We ran HSE06 hybrid DFT on SiB2O5 (Pbam) and found that its calculated minimum vertical gap between the valence and conduction bands is 8.38 eV.

We ran r2SCAN meta-GGA on CoMnO3(OH) (Pmn21) and found that its maximum local magnetic moment is 2.41 Bohr magnetons, its saturation magnetisation μ_0M_s is 0.00 T and its ferromagnetic stabilization energy relative to the lowest competing magnetic order is -37 meV per magnetic atom.

When KHf10Ta20Te10 (I4/m) is calculated with r2SCAN meta-GGA, the mass density is 11.12 g/cc, the ΔE vs. competing phases is 82 meV per atom, the E_coh is 6.36 eV per atom and the electronic density of states at the Fermi level N(E_F) is 0.85 per eV per atom.

When CaAl3P3 (P63mc) is calculated with r2SCAN meta-GGA, the ΔE_f is -0.83 eV per atom.

We ran r2SCAN meta-GGA on Cs3NaAu4 (I-43m) and found that its V/N is 36.9 Å3/atom.

We ran r2SCAN+U on Y2Cu2O5 (Pnma) and found that its mass density is 5.16 g/cc and its ΔE vs. competing phases is 49 meV per atom.

We ran r2SCAN meta-GGA on Na2CaLaV4O10F2 (Pm) and found that its maximum local magnetic moment is 0.93 Bohr magnetons, its saturation magnetisation μ_0M_s is 0.00 T, its modulus of the electron spin polarization P(E_F) is 0.00 % and its ferromagnetic stabilization energy relative to the lowest competing magnetic order is -39 meV per magnetic atom.

When Ti3Mn (Fm-3m) is calculated with r2SCAN meta-GGA, the mass density is 4.99 g/cc, the E_coh is 4.38 eV per atom and the electronic density of states at the Fermi level N(E_F) is 0.932 per eV per atom.

We ran r2SCAN meta-GGA on Ni2Pd3Cu2Ag (P-4m2) and found that its maximum local magnetic moment is 0.95 Bohr magnetons, its saturation magnetisation μ_0M_s is 0.25 T, its modulus of the electron spin polarization P(E_F) is 57 % and its ferromagnetic stabilization energy relative to the lowest competing magnetic order is 28 meV per magnetic atom.

When La3Co2C3 (Pm) is calculated with r2SCAN meta-GGA, the calculated band gap is 0.00 eV.

When a (10-11) slab of Mn2GeC (P63/mmc) is calculated with r2SCAN meta-GGA, the E_surf is 1.43 J/m².

When Mg2Al4ZrTiN8 (P1) is calculated with r2SCAN meta-GGA, the magnetic moment per atom is 0.00 μ_B/atom.

We ran BEEF-vdW on Ti2W3Ni (P4/mmm) and found that its ΔE_f is -0.15 eV per atom.

We ran G0W0 with spin-orbit coupling on bismuth zinc titanate (Bi2ZnTiO6) (Cm) and found that its calculated band gap is 4.19 eV.

We ran r2SCAN meta-GGA on Ti2Pt3Ag (Pmma) and found that its magnetic moment per atom is 0.00 μ_B/atom.

When MAB phase manganese aluminium boride (Cmmm) (double counting: fixed, bands: r2scan, kelvin: 600) is calculated with r2SCAN+DMFT at 600 K with a fixed double counting, paramagnetic, the paramagnetic DMFT band gap is 0.0 eV, the long-time μ_loc (DMFT) is 0.45 Bohr magnetons and the DMFT local moment μ_loc (instantaneous) is 1.87 Bohr magnetons. When Mn2AlB2 (Cmmm) is measured, the band gap is 0 eV (metallic, no gap).

When Mn4Ni (I4/m) is calculated with r2SCAN meta-GGA, the bulk modulus is 95 GPa.

We ran a learned potential, on a structure that the potential relaxed and DFT didn't on Be2BNO6 (C2) and found that its equilibrium volume V_0 from ML force field relaxation only (no DFT relaxation) is 10.35 Å3/atom, its ΔE_f with both energy and relaxation from an ML potential instead of DFT is -2.012 eV per atom and its energy relative to competing phases from a machine-learning potential, on a geometry optimized with the potential but not with DFT is -15 meV per atom.

We ran r2SCAN meta-GGA on the (100) surface of rock-salt VH (Fm-3m) and found that its E_surf is 2.00 J/m².

We ran r2SCAN+U on Cu2SiO4 (I-42d) and found that its mass density is 4.65 g/cc and its ΔE vs. competing phases is 143 meV per atom.

We ran r2SCAN meta-GGA on Li3Y2InF12 (P2/c) and found that its magnetic moment per atom is 0.00 μ_B/atom.

We ran r2SCAN meta-GGA on GaOsO4 (Cmmm) and found that its calculated band gap is 0.00 eV.

When MnIrO4 (I41md) is calculated with r2SCAN+U (remark: the magnetic order is undecided), the magnetic moment per atom is 0.34 μ_B/atom.

When CaMnO(SeO3) (P21/c) is calculated with r2SCAN+U, the V/N is 14.2 Å3/atom.

We ran the RPA on formation and cohesion (on r2SCAN's orbitals) on orthorhombic barium silicide (Pnma) and found that its formation energy E_f at the RPA level is -0.41 eV per atom and its atomisation energy per atom within the random phase approximation (RPA) is 3.98 eV per atom. As measured, it has a formation enthalpy of -140 kJ/mol (powder, Knudsen effusion vapour pressures).

When Ag2Be2SnS5 (P21) is calculated with r2SCAN+rVV10, the mass density is 4.26 g/cc, the ΔE vs. competing phases is 85 meV per atom and the E_coh is 3.91 eV per atom.

We ran HSE06 hybrid DFT on LiMgZnCoMn2O8 (P43) (element: Li) and found that its avg. E_bind per Li atom is 4.86 eV, its mean deinsertion voltage from the starting composition to the Li-free host is 4.86 V, its ΔV/V_0 on Li insertion (V_0 = volume of the Li-free host) is -0.2 %, its calculated electronic band gap of the fully Li-deintercalated structure is 2.63 eV and its maximum lattice strain upon complete lithium deintercalation is 0.1 %.

We ran r2SCAN meta-GGA on LiCuMn3Se4 (P-43m) and found that its bulk modulus is 41 GPa.

We ran r2SCAN+rVV10 on La2Sn2O5 (P-4m2) and found that its mass density is 6.08 g/cc, its ΔE vs. competing phases is 215 meV per atom and its E_coh is 5.88 eV per atom.

When SiB4CO6 (F-43m) is calculated with r2SCAN meta-GGA, the magnetic moment per atom is 0.00 μ_B/atom.

We ran PBEsol+DMFT at 600 K with a fixed double counting, paramagnetic on LiScCo2Pd2Sn2 (P4mm) (double counting: fixed, bands: pbesol, kelvin: 600) and found that its paramagnetic DMFT band gap is 0.0 eV, its correlation-induced mass enhancement calculated with DMFT is 1.94, its Sommerfeld parameter γ per f.u. in dynamical mean-field theory (DMFT) is 38.6 mJ/(mol K²), its largest long-lived local moment along one axis in paramagnetic DMFT is 0.61 Bohr magnetons and its largest equal-time local moment ⟨m_z²⟩^(1/2) from dynamical mean-field theory (DMFT) is 1.47 Bohr magnetons.

When CoSbF6 (P1) is calculated with r2SCAN+U+rVV10, the maximum local magnetic moment is 2.61 Bohr magnetons, the saturation magnetisation μ_0M_s is 0.00 T and the ferromagnetic stabilization energy relative to the lowest competing magnetic order is -8 meV per magnetic atom.